First-principles data

Task: estimate the DFT (LDA) result for Ga2Se2Te [R-3m].
Answer: lowest zone-centre optic mode frequency (negative when imaginary) -31.61 1/cm

Q: What does r2SCAN+D3(BJ)-ATM give for InGa2BSb3P [Cm]?
A: The computed band gap is 0.00 eV.

Task: estimate the hybrid DFT (HSE06) result for YZnSn₂ [P4/nmm] (-1% biaxial strain parallel to (001)).
Answer: lowest zone-centre optic mode frequency (negative when imaginary) 60.70 1/cm

Q: What does r2SCAN+rVV10 give for Sr2CaGeO [P4/mmm]?
A: The mean atomic volume is 23.8 Å^3/atom.

Q: What does DFT (r2SCAN) give for AgSbS [C2/m]?
A: The mean atomic volume is 24.7 Å^3/atom.

Q: What does r2SCAN+rVV10+SOC give for Ti₆HfNb₂In₃ [Cmmm] (-2.4% biaxial strain parallel to (001))?
A: The density of states within about 0.4 eV of the Fermi energy is 1.029 states/eV per atom, the energy difference ΔE with respect to the unstrained lattice is 9.886 meV/atom and the ⟨σ∥⟩ (tension positive) is -3.611 GPa.

Q: What does hybrid DFT (HSE06) give for Mg₂Cd₃S₃Te₂ [R3m]?
A: The mean atomic volume is 28.3 Å^3/atom.

Q: What does SevenNet-0 (machine-learned potential) give for Hf₃TaN [Pm3̄m] (remark: without LO-TO splitting)?
A: The maximum zone-center phonon frequency (no LO-TO splitting) is 356 1/cm.

Task: estimate the PET-OMat-S (machine-learned potential) result for Cd₂ZnS₂Te [P3m1].
Answer: B0 46 GPa

Q: What does hybrid DFT (HSE06) give for Hg₂MgZn₃S₄Se₂ [Pm]?
A: The computed band gap is 1.14 eV.

Task: estimate the MS-B86bl result for Au₂Ga [P6₃/mmc].
Answer: mean atomic volume 18.8 Å^3/atom
As measured, Au2Ga (Cmc21) has a volume of 16.81 Å³/atom (diffraction).

Q: What does PBEsol on HSE06 bands+SOC give for SnSi2 [I-4m2] (+2% biaxial strain in the (001) plane) (remark: doubtful)?
A: The electron mobility averaged over all directions at 300 K is 723.9 cm²/(V s), the average electron mobility in the strained plane at 300 K is 1017 cm²/(V s) and the μn (300 K, normal to strain plane) is 137.2 cm²/(V s).

Task: estimate the GFN1-xTB (tight binding) result for zinc-blende Si₀.₅Ge₀.₅ ([110] axis strained uniaxially by +0.75%).
Answer: lowest zone-centre optic mode frequency (negative when imaginary) 328.1 1/cm

Q: What does DFT (r2SCAN) give for LiCdAs [P6₃mc]?
A: The E_form is -0.54 eV/atom.

Task: estimate the DFT-PBEsol result for NbRu₃ [Pmm2] (in the MoRu₃ lattice).
Answer: density of states within about 0.2 eV of the Fermi energy 1.089 states/eV per atom, mean Fermi velocity ⟨vF⟩ 3.719 10⁵ m/s, unscreened plasma energy averaged over polarisation directions 6.432 eV and ρ0λ averaged over transport directions 5.745 10⁻¹⁶ Ω m²

Task: estimate the SevenNet-l3i5 (machine-learned potential) result for CsMgI3 [P63/mmc].
Answer: mean atomic volume 44.1 Å^3/atom

Q: What does TM give for WPd₂ [Immm] (in the NbPd₂ lattice)?
A: The density of states within about 0.2 eV of the Fermi energy is 0.575 states/eV per atom and the mean Fermi velocity ⟨vF⟩ is 4.774 10⁵ m/s.

Q: What does DFT-PBEsol give for KAuP₂ [Cm] (remark: without LO-TO splitting)?
A: The maximum zone-center phonon frequency (no LO-TO splitting) is 471 1/cm.

Q: What does hybrid DFT (HSE06) give for CsRbNaAlH₆ [F4̄3m] (remark: doubtful: it includes the strain energy of another functional's geometry)?
A: The mixing energy relative to Rb₂NaAlH₆ and Cs₂NaAlH₆ in the Fm3̄m structure is 3.455 meV/atom.

Q: What does GW (G0W0 from r2SCAN) give for MgZn₅CdO₇ [Cm]?
A: The computed min. direct gap is 2.266 eV.

Q: What does DFT (r2SCAN) give for Sc₂Ni₂Si [Immm]?
A: The mean atomic volume is 15.3 Å^3/atom.

Q: What does PBEsol on HSE06 bands+SOC give for ordered Sc₀.₅Al₀.₅N [Pmmn] ([100] axis strained uniaxially by +3%)?
A: The electron mobility averaged over all directions at 300 K is 266.3 cm²/(V s), the electron mobility parallel to the applied stress at 300 K is 256.3 cm²/(V s), the average μe perpendicular to the stress direction at T = 300 K is 271.3 cm²/(V s), the one-third of the trace of the hole mobility tensor at 300 K is 159.0 cm²/(V s), the 300 K mobility of holes in the loading direction is 64.77 cm²/(V s) and the average μh normal to the stress axis at 300 K is 206.1 cm²/(V s).

Task: estimate the TASK result for CsGdO₂ [P6₃/mmc].
Answer: largest local magnetic moment (spin contribution) 6.744 μ_B

Task: estimate the SOGGA result for Pb₂Sb₂O₇ [C2/m] (remark: doubtful).
Answer: CBM effective mass 0.52 m₀

Q: What does hybrid DFT (HSE06) give for Nb₂Fe₃Co [R3̄m] (remark: doubtful)?
A: The G_VRH is 66.03 GPa, the E_VRH is 173.2 GPa, the second-order elastic constant C11 is 194.9 GPa, the second-order elastic constant C12 is 105.5 GPa, the second-order elastic constant C13 is 130.4 GPa and the second-order elastic constant C33 is 299.9 GPa.

Q: What does DFT-PBEsol give for hexagonal Na₃P [P6₃/mmc]?
A: The G_VRH is 15.33 GPa, the E_VRH is 38.43 GPa, the second-order elastic constant C11 is 51.27 GPa, the second-order elastic constant C12 is 20.96 GPa and the second-order elastic constant C13 is 6.85 GPa.

Task: estimate the DFT (r2SCAN) result for Rb₂AlH₅ [P4/mmm].
Answer: CBM effective mass 0.52 m₀

Q: What does DFT (r2SCAN) give for Ti₂Sn [P6₃/mmc]?
A: The lowest zone-centre optic mode frequency (negative when imaginary) is 78.95 1/cm.

Q: What does DFT-PBEsol give for Al₂GeSe [I4̄2d] (under biaxial strain of +3% in the (001) plane, other dimensions fixed) (remark: without LO-TO splitting)?
A: The maximum zone-center phonon frequency (no LO-TO splitting) is 361 1/cm.

Q: What does SOGGA give for Al₅P₃AsSb [R3m]?
A: The mean atomic volume is 22.4 Å^3/atom.

Task: estimate the DFT (r2SCAN) result for GaNbO₄ [C2/m] (+0.75% biaxial strain parallel to (001)) (remark: without LO-TO splitting).
Answer: maximum zone-center phonon frequency (no LO-TO splitting) 918 1/cm

Task: estimate the DFT (r2SCAN) result for WRu₂Si [P4/mmm].
Answer: second-order elastic constant C13 233.6 GPa, second-order elastic constant C33 458.6 GPa, second-order elastic constant C44 166.0 GPa, Poisson's ratio (Voigt–Reuss–Hill average) 0.286, polycrystalline longitudinal sound velocity 6.392 km s⁻¹ and isotropic aggregate VS 3.498 km s⁻¹